DFT results

## gallium aluminum arsenide (GaAl₂As₃) in P3m1, #156, (0001) biaxial strain, ε = +1.2%
PET-MAD-S 1.6+D3(BJ) (machine-learned potential) results
average volume per atom: 22.9 Å³/atom

## wurtzite ZnS
PBE results
average volume per atom: 20.3 Å³/atom
measured: volume 19.81 Å³/atom (diffraction)

## tungsten phosphide (WP₂) in C2/m, #12
PBEsol results
minimum first-shell distance around P: 2.188 angstrom
longest P–X distance (X = first-shell neighbor): 2.773 angstrom

## MgS in F-43m
PBEsol results
average volume per atom: 22.5 Å³/atom
measured: MgS (Fm-3m): volume 17.61 Å³/atom (diffraction)

## indium gallium phosphide (InGaP₂) in P3m1, #156
r²SCAN results
mass per unit volume: 4.455 g/cm3
⟨d_NN⟩: 2.414 angstrom
a: 4.002 angstrom
lattice parameter c: 6.624 angstrom
average of the 4 shortest interatomic distances from the P site: 2.463 angstrom

## Sc3InAl2N6 in C2, -1% uniaxial strain along [001]
r²SCAN results
calculated bandgap energy: 1.67 eV

## Th5Sb3 in P63/mcm, at 8 GPa
PBEsol results
density of states within about 0.4 eV of the Fermi energy: 1.038 states/eV per atom

## hafnium tin sulfide (HfSn₃S₈), nanosheet
PBEsol results
electron effective mass: 0.33 m0